Within PET-OMat-S (machine-learned potential), rhombohedral ordered GaSb₀.₅As₀.₅ (space group R3m, no. 160) (periodic 2/2 multilayer) is found to have a volume of 27 Å³/atom.
tetragonal Fr₄Na₄Te₃Se (space group I4mm, no. 107) (uniaxial [110] strain of +1%) was studied in r2SCAN+D3(BJ), where its volume equals 39 Å³/atom.
Within r²SCAN, cubic TiNH (space group F4̄3m, no. 216) is found to have a volume of 8 Å³/atom.
tetragonal In₃P₂As (space group I4̄m2, no. 119) was studied in SCAN+rVV10, where its volume equals 26 Å³/atom.
zinc-blende MgTe was studied in AM05, where its volume equals 34 Å³/atom. Experimentally, MgTe (P63mc) has a volume of 33.00 Å³/atom (diffraction).
Within BEEF-vdW, rhombohedral Sc₄In₃N₇ (space group R3m, no. 160) is found to have a volume of 12 Å³/atom.
Within HSE06, orthorhombic AuNi₂In (space group F222, no. 22) is found to have a volume of 14 Å³/atom.
rhombohedral InAu₂Sb (space group R3̄m, no. 166) (uniaxial [11̄00] strain of +1.6%) was studied in HSEsol, where its volume equals 22 Å³/atom.
hexagonal TaRu₅ (space group P6̄2m, no. 189) was studied in r2SCAN+rVV10, where its volume equals 14 Å³/atom.
Within r²SCAN, Zr2WMo3 (space group R-3m) is found to have a volume of 18 Å³/atom.
rhombohedral KBrF₂ (space group R3̄m, no. 166) was studied in AM05, where its volume equals 25 Å³/atom.
Within PET-OMat-S (machine-learned potential), trigonal ordered Sn₀.₁₂₅Ge₀.₂₅Si₀.₆₂₅ (space group P3m1, no. 156) is found to have a volume of 23 Å³/atom.
Within r2SCAN+D3(BJ), monoclinic Li₂PtO₃ (space group C2/m, no. 12) (P = 15 GPa) is found to have a volume of 8 Å³/atom.
Within r2SCAN+D3(BJ), trigonal TiMoSSe₃ (space group P3m1, no. 156) (+0.8% (0001) biaxial strain) is found to have a volume of 21 Å³/atom.
Within HSE06+D3, rhombohedral GaSF (space group R3m, no. 160) (P = 6 GPa) is found to have a volume of 17 Å³/atom.
orthorhombic NaBO₂ (space group Cmc2₁, no. 36) (uniaxial [010] strain of -1.5%) was studied in PBEsol, where its volume equals 13 Å³/atom. Experimentally, unstrained NaBO2 (R-3c) has a volume of 11.08 Å³/atom (diffraction).
rhombohedral Ba₂Mg₃Si (space group R3̄m, no. 166) was studied in PBEsol, where its volume equals 28 Å³/atom.
Within PET-MAD-S 1.6 (machine-learned potential), 4H-Ge (space group P6₃/mmc, no. 194) (+2.4% (112̄0) biaxial strain) is found to have a volume of 24 Å³/atom. In experiments on unstrained Ge (Fd-3m), the volume is 22.64 Å³/atom (298 K, diffraction).
Within HSEsol, tetragonal LaHg₃Al (space group I4mm, no. 107) (+1% (001) biaxial strain) is found to have a volume of 24 Å³/atom.
CdHg3STe3 (space group R3m) was studied in LDA, where its volume equals 31 Å³/atom.
Within PBEsol, trigonal CdHgSeTe (space group P3m1, no. 156) is found to have a volume of 32 Å³/atom.
Within PBEsol, rhombohedral Sn₂Ge₃S₂Se₃ (space group R3m, no. 160) (P = 2 GPa) is found to have a volume of 22 Å³/atom.
VAg2 (space group Cmcm) was studied in MACE-MPA-0 (machine-learned potential) (remark: not the ground state), where its volume equals 17 Å³/atom.
Within PET-MAD-S 1.6 (machine-learned potential), orthorhombic Ba₂Cd₂Cu₄ZnHg (space group C222, no. 21) is found to have a volume of 22 Å³/atom.